Computed values

Sc2GaN3 (P-1), Hf substituting for Sc (site 3 of 3), 1 in 8; DFT (PBE); lattice constant a 3.138 Å; lattice constant b 5.464 Å; lattice constant c 8.263 Å; mean distance from the doped site to its 6 nearest neighbours 2.212 Å; change in volume per atom 0.244 %
InAlP2 (P-4m2); r2SCAN meta-GGA; lattice constant a 4.016 Å; lattice constant c 11.38 Å
TiMo (Cmmm); DFT-LDA; lattice constant a 3.105 Å; lattice constant b 4.595 Å; lattice constant c 4.195 Å; density 7.981 g/cm³; mean distance to the nearest neighbour 2.609 Å; shortest distance between two atoms 2.609 Å
wurtzite BP; DFT-LDA; lattice constant a 3.158 Å; lattice constant c 5.241 Å; density 3.065 g/cm³; mean distance to the nearest neighbour 1.939 Å; mean distance from P to its 4 nearest neighbours 1.945 Å; vs experiment: BP (sphalerite, F-43m): density = 2.9 g/cm³ (low-temperature form)
VMoS2Se2 (P-6m2), scandium incorporated on the molybdenum sublattice (Sc_Mo), under +2.4% of biaxial strain in the (0001) plane (on the ordered crystal's own axes), 1 in 4; PBE+D3(BJ); lattice constant a 3.284 Å; lattice constant c 11.92 Å; mean distance from the doped site to its 6 nearest neighbours 2.502 Å; change in volume per atom -1.734 %
Ta6AlSiC4 (P-6m2); r2SCAN meta-GGA; lattice constant a 3.109 Å; lattice constant c 18.64 Å
GaBN2 (P3m1); DFT (PBEsol); lattice constant a 2.873 Å; lattice constant c 4.784 Å; density 5.269 g/cm³; mean distance to the nearest neighbour 1.651 Å; mean distance from N to its nearest neighbour 1.622 Å
CoAgCu2 (P4/mmm); DFT (PBE); lattice constant a 2.664 Å; lattice constant c 7.481 Å; density 9.191 g/cm³; mean distance to the nearest neighbour 2.566 Å; shortest distance between two atoms 2.533 Å
LaYSi (I4/mmm); DFT (PBEsol); lattice constant a 4.445 Å; lattice constant c 16.26 Å; density 5.291 g/cm³; mean distance to the nearest neighbour 3.063 Å; shortest distance between two atoms 3.028 Å
SnSi3 (Pmma); DFT (PBEsol); lattice constant a 3.956 Å; lattice constant b 8.128 Å; lattice constant c 5.709 Å; density 3.672 g/cm³; mean distance to the nearest neighbour 2.416 Å; shortest distance between two atoms other than H 2.360 Å
Ga3Al2As5 (Cm), silicon incorporated on the gallium sublattice (SiGa) (site 1 of 3), 1 in 9; r2SCAN meta-GGA; lattice constant a 7.002 Å; lattice constant b 4.015 Å; lattice constant c 16.43 Å; mean distance from the doped site to its 4 nearest neighbours 2.409 Å; change in volume per atom 0.245 %
BaSrTa2O6 (P4/mmm), N substituting for O (site 1 of 3), 8.33% N; DFT (PBE); lattice constant a 4.094 Å; lattice constant c 8.210 Å; mean distance from the doped site to its 2 nearest neighbours 2.000 Å; change in volume per atom 0.104 %
Ta3AlC2 (P63/mmc), O substituting for C, 1 in 16; DFT (PBE); lattice constant a 3.104 Å; lattice constant c 19.25 Å; mean distance from the doped site to its 6 nearest neighbours 2.287 Å; change in volume per atom 0.130 %
CoB, (010) film, about 11 Å thick; DFT (PBEsol); lattice constant a 2.813 Å; lattice constant b 3.019 Å; mean distance to the nearest neighbour 1.949 Å; height between the outermost atoms 9.049 Å
NbWC (P3m1), Fe substituting for W, 1 in 9; DFT (PBEsol); lattice constant a 3.069 Å; lattice constant c 4.738 Å; mean distance from the doped site to its 3 nearest neighbours 2.023 Å; change in volume per atom -1.059 %
VOCl (Pmmn); PBE+D3(BJ); lattice constant a 3.324 Å; lattice constant b 3.742 Å; lattice constant c 7.788 Å; density 3.510 g/cm³; mean distance to the nearest neighbour 2.079 Å; mean spacing of the layers 7.788 Å; vs experiment: a = 3.78, b = 3.3, c = 7.91 Å (orthorhombic layered oxyhalide (FeOCl type), on the paper's own axes), density = 3.45 g/cm³ (X-ray density)
Mg4SiGe (R-3m); DFT (PBE); lattice constant a 4.517 Å; lattice constant c 22.10 Å; density 2.524 g/cm³; mean distance to the nearest neighbour 2.759 Å; shortest distance between two atoms 2.753 Å
SrAg2AlSb (I4mm), barium incorporated on the strontium sublattice (BaSr), 1 in 5; DFT-LDA; lattice constant a 4.471 Å; lattice constant c 11.29 Å; mean distance from the doped site to its 16 nearest neighbours 3.531 Å; change in volume per atom 1.218 %
La2CuSi3 (P-6m2), Ba substituting for La, 1 in 8; DFT (PBEsol); lattice constant a 4.108 Å; lattice constant c 8.679 Å; mean distance from the doped site to its 12 nearest neighbours 3.267 Å; change in volume per atom 2.076 %
orthorhombic Ca2Ge, arsenic incorporated on the germanium sublattice (AsGe), 25% As; r2SCAN meta-GGA; lattice constant a 7.649 Å; lattice constant b 4.801 Å; lattice constant c 9.096 Å; mean distance from the doped site to its 9 nearest neighbours 3.226 Å; change in volume per atom -0.096 %
CdZnSeTe (R3m), silver incorporated on the zinc sublattice (AgZn), 1 in 7; DFT (PBEsol); lattice constant a 4.284 Å; lattice constant c 21.14 Å; mean distance from the doped site to its 4 nearest neighbours 2.667 Å; change in volume per atom 0.528 %
GaAlAsSb (Pmm2), titanium incorporated on the aluminum sublattice (TiAl), under -3% of biaxial strain in the (001) plane ({001} on the underlying tetragonal axes), 12.5% Ti; DFT (PBE); lattice constant a 4.103 Å; lattice constant b 4.110 Å; lattice constant c 6.185 Å; mean distance from the doped site to its 4 nearest neighbours 2.599 Å; change in volume per atom 0.747 %
α-HgI2 (P42/nmc); r2SCAN+D3(BJ); lattice constant a 4.421 Å; lattice constant c 12.56 Å; density 6.144 g/cm³; mean distance to the nearest neighbour 2.828 Å; mean spacing of the layers 6.283 Å; vs experiment: a = 4.36, c = 12.34 Å, density = 6.4 g/cm³ (α, tetragonal)
W2Mo2S5Se3 (Cm), chromium incorporated on the molybdenum sublattice (CrMo) (next to 5 S and 1 Se), 1 in 4; PBE+D3(BJ) (remark: doubtful); lattice constant a 25.34 Å; lattice constant b 3.190 Å; lattice constant c 5.513 Å; mean distance from the doped site to its 6 nearest neighbours 2.353 Å; change in volume per atom -1.000 %
RbH (I4/mmm), under -2% of biaxial strain in the (001) plane; DFT (PBEsol); lattice constant a 4.093 Å; lattice constant c 5.944 Å
Sc2YGaN4 (Pmmm); DFT (PBEsol); lattice constant a 3.177 Å; lattice constant b 4.638 Å; lattice constant c 6.298 Å
InAlN2 (R3m); r2SCAN meta-GGA; lattice constant a 3.302 Å; lattice constant c 16.43 Å
β-Si3N4, carbon incorporated on the nitrogen sublattice (CN) (site 1 of 2), 1 in 24; DFT (PBEsol); lattice constant a 7.671 Å; lattice constant c 2.906 Å; mean distance from the doped site to its 3 nearest neighbours 1.810 Å; change in volume per atom 0.946 %
CdZnTe2 (P3m1); DFT (PBE); lattice constant a 4.513 Å; lattice constant c 7.459 Å
Y2C2IBr (Cm); PBE+D3(BJ); lattice constant a 7.055 Å; lattice constant b 3.800 Å; lattice constant c 10.08 Å; density 5.036 g/cm³; mean distance to the nearest neighbour 2.207 Å; β of the conventional cell 94.36 °
marcasite FeTe2 (Pnnm), As substituting for Te, 1 in 16; r2SCAN meta-GGA; lattice constant a 5.248 Å; lattice constant b 6.215 Å; lattice constant c 3.823 Å; mean distance from the doped site to its 3 nearest neighbours 2.476 Å; change in volume per atom -1.911 %
CoCuSi2 (Pmn21); DFT (PBE); lattice constant a 3.412 Å; lattice constant b 5.185 Å; lattice constant c 5.681 Å; density 5.905 g/cm³; mean distance to the nearest neighbour 2.294 Å; shortest distance between two atoms 2.281 Å